Simulation summary

Formula; Space group; Case; Theory; Remark; Result; experiment
Mg1 S1 Se1 Sn1; R3m, #160; (11-20) face, 7.8 Å thick film; PBE; -; electron affinity 3.31 eV; -
Cu2 O2 Pb1; C2/c, #15; Zn replacing Cu (ZnCu) (site 2 of 2), with 12.5% zinc; PBE; -; "lattice constant a 8.330 Å; lattice constant b 8.399 Å; lattice constant c 6.087 Å; mean distance from the doped site to its 2 nearest neighbours 1.934 Å; change in volume per atom 0.771 %"; -
rock-salt NaCl; Fm-3m; -; HSEsol; -; calculated band gap 6.40 eV; band gap 8.72 eV (from Wannier series limit, n=1 and 2 lines, optical exciton series)
Zr3Ge3N8; R-3m; -; PBE; -; "calculated widest gap near the Fermi level 1.213 eV; calculated gap between filled and empty levels 1.213 eV"; -
α-quartz GeO2; P3221; neutral O vacancy, 27-atom cell; HSE06@PBE; -; "calculated widest gap near the Fermi level 4.975 eV; calculated gap between filled and empty levels 4.975 eV"; undoped GeO2 (hexagonal, quartz type, P3121): band gap 6.6 eV
perovskite potassium trifluoronickelate; -; Bi replacing Ni (BiNi), 1 of 6 replaced; PBEsol; doubtful: the moment doesn't fit the electron count, so bands are partly filled on this k-mesh; "net spin moment of the cell 1.417 μB; largest spin moment on one atom 1.484 μB"; -
Hf2 O8 Sn1 Ti1; P2, #3; -; PBE; -; volume 13.7 Å³/atom; -
δ′-dititanium nitride; -; -; PBE; doubtful: it includes the strain energy of another functional's geometry; energy of formation -1.32 eV/atom; Ti2N (P42/mnm): formation enthalpy -397.4 kJ/mol (handbook value quoted as experimental)
monoclinic aluminum orthoniobate; -; (001) face, 18.7 Å thick film; WC; -; calculated band gap 2.99 eV; -
Co1 Fe1; P2₁/m, #11; neutral Co-on-Fe antisite (CoFe), 32 atoms per supercell; r2SCAN; -; "density of states within about 0.4 eV of the Fermi level 0.582 states/eV per atom; spin polarisation near the Fermi level -55.72 %; net spin moment of the cell 74.25 μB; largest spin moment on one atom 2.927 μB"; -
Cu1 Ni3; Pm-3m, #221; -; PBE; -; largest spin moment on one atom 0.518 μB; -
Al4 Cd1 O8 Zn1; F-43m, #216; -; PBE; -; calculated band gap 3.11 eV; -
ordered Ge₀.₂Si₀.₈; C2/m, #12; (100) face, H-passivated thin film, t = 16.9 Å; PBE; -; electron affinity 3.76 eV; -
Al2 H3 O9 P3; P6₃/m, #176; F replacing O (FO) (2-fold site), 1 of 18 replaced; PBE+D3; -; "net spin moment of the cell 1 μB; largest spin moment on one atom 0.682 μB"; -
C2 Co1 Ni1 O6; R-3, #148; Al replacing Ni (AlNi), 1 of 4 replaced; PBE; -; largest spin moment on one atom 2.423 μB; -
orthorhombic perovskite calcium manganese oxide; -; (100) face, 10.6 Å thick film; PBEsol; not the ground state; net moment 0.60 μB/atom; -
Al6 Lu1 Th1; P-6m2, #187; -; r2SCAN; -; "density 5.901 g/cm³; mean distance to the nearest neighbour 2.825 Å; lattice constant a 6.363 Å; lattice constant c 4.565 Å; mean distance from Th to its 12 nearest neighbours 3.152 Å; mean distance from Lu to its 12 nearest neighbours 3.135 Å"; -
C1 Ge1 Si4; Imm2, #44; -; PET-OMat-S (machine-learned potential); -; bulk modulus 101 GPa; -
Bi1 Br2 O2 Sb1; -; freestanding sheet; PBE0@PBE; -; electron affinity 4.35 eV; -
ordered Ge₂.₅Si₀.₅N₄; I-4, #82; Al replacing Ge (AlGe) (site 1 of 2), 1 of 10 replaced; MACE-MPA-0 (machine-learned potential); -; substitution energy -1.97 eV; -
Mg5S3Se2; R3m; (11-20) surface, 4.1 Å film; PBE; -; surface energy 0.40 J/m2; -
SnCrTe3; -; sheet; PBEsol; -; energy of formation -0.07 eV/atom; -
HfTiGe2O8; Immm; -; PBE; -; volume 10.8 Å³/atom; -
CdHgBe2S4; P3m1; -; PET-OMat-S+D3(BJ) (machine-learned potential); -; energy of formation -0.63 eV/atom; -